DFT results

At the HSE06 + SOC level, holes in NaYTiO<sub>4</sub> (sodium yttrium titanium oxide) (Pbcm) shows a Seebeck coefficient S at T = 900 K and doping concentration 1e+18 cm⁻³ of 775 uV/K, a Seebeck coefficient S at T = 900 K and doping concentration 1e+19 cm⁻³ of 577 uV/K, a Seebeck coefficient S at T = 900 K and doping concentration 1e+20 cm⁻³ of 382 uV/K and a Seebeck coefficient S at T = 900 K and doping concentration 1e+21 cm⁻³ of 212 uV/K.

At the r2SCAN meta-GGA level, YBiCu2O2S2 (P4mm) shows a Kurtz–Perry effective second-harmonic generation coefficient d<sub>KP</sub> of 42.8 pm/V, a largest second-harmonic generation d coefficient for all-parallel polarisations of 45.9 pm/V and a Miller's rule coefficient Δ of 0.106 pm/V.

According to r2SCAN meta-GGA, stannite-type Cu<sub>2</sub>FeSnSe<sub>4</sub> (temperature: 300 K) has a median mean free path of heat-carrying phonons of 180 nm, a κ-weighted median phonon speed of 2.1 km s⁻¹ and a median relaxation time of heat-carrying phonons of 85 ps.

According to r2SCAN meta-GGA, Pr<sub>2</sub>Zr<sub>2</sub>O<sub>7</sub> (praseodymium zirconium oxide) (Fd-3m) (remark: 4f levels left out) has a calculated bandgap of 4.3 eV.

According to HSE06 + SOC, electron transport in Ba<sub>3</sub>P<sub>6</sub>O<sub>6</sub>N<sub>8</sub> (P-3) has a Seebeck coefficient S at T = 600 K and doping concentration 1e+18 cm⁻³ of -704 uV/K, a Seebeck coefficient S at T = 600 K and doping concentration 1e+19 cm⁻³ of -506 uV/K, a Seebeck coefficient S at T = 600 K and doping concentration 1e+20 cm⁻³ of -310 uV/K and a Seebeck coefficient S at T = 600 K and doping concentration 1e+21 cm⁻³ of -124 uV/K.

According to r2SCAN meta-GGA, BaTb<sub>2</sub>O<sub>4</sub> (barium terbium oxide) (Pnma) has an average Ba vibrational frequency ω<sub>av</sub> of 112 cm⁻¹, an average Tb vibrational frequency ω<sub>av</sub> of 140 cm⁻¹ and an average O vibrational frequency ω<sub>av</sub> of 360 cm⁻¹.

At the r2SCAN meta-GGA level, YBi2InO6 (P21/c) shows a square root of the per-axis mean-square displacement (MSD) of Y at 0 K of 0.036 Å, a square root of the per-axis mean-square displacement (MSD) of Bi at 0 K of 0.032 Å, a square root of the per-axis mean-square displacement (MSD) of In at 0 K of 0.033 Å and a square root of the per-axis mean-square displacement (MSD) of O at 0 K of 0.061 Å.

Experiment gives WO3 (P21/c) a volume of 13.22 Å³/atom (diffraction). At the r2SCAN meta-GGA level, WO<sub>3</sub> (tungsten oxide) (Im-3) shows a volume per atom of 13 Å^3/atom.

According to r²SCAN+rVV10, Tl<sub>2</sub>CdSnTe<sub>4</sub> (thallium cadmium tin telluride) (I-42m) (temperature: 300 K) has a κ-weighted median phonon group velocity for transport along the least conductive direction of 0.88 km s⁻¹ and a median lifetime of phonons carrying heat along the worst-conducting direction of 9.4 ps.

According to r²SCAN + SOC, electron transport in ZrIrBi intermetallic (F-43m) (remark: The undoped crystal's own electrons and holes change the coefficient by 10 μV/K or more up to 10¹⁸ per cm³ at 600 K and up to 10¹⁹ at 900 K, and the second set's often at heavier doping and lower temperature too. Those values hang on the gap, and on giving electrons and holes the same relaxation time. HSE06 gives these bands a gap of 0.77 eV) has a Seebeck coefficient S at T = 900 K and doping concentration 1e+18 cm⁻³ of -168 uV/K, a Seebeck coefficient S at T = 900 K and doping concentration 1e+19 cm⁻³ of -185 uV/K and a Seebeck coefficient S at T = 900 K and doping concentration 1e+20 cm⁻³ of -90 uV/K.

According to r²SCAN+rVV10 and r²SCAN, InSnF3 (Cm) has a largest longitudinal piezoelectric stress constant of 0.82 C/m2, a maximum piezoelectric coupling k² for the thickness mode of 21.9 %, a k²_max (thickness-shear mode) of 50.2 %, a maximum e<sub>31</sub>,f of 1.79 C/m2 and an energy-harvesting figure of merit FOM_max of 16.8 GPa.

At the HSE06 + SOC level, MgCuAs (P4/nmm) shows an intrinsic Seebeck coefficient at 300 K of 147 uV/K, an intrinsic Seebeck coefficient at 600 K of 99 uV/K and an intrinsic Seebeck coefficient at 900 K of 73 uV/K.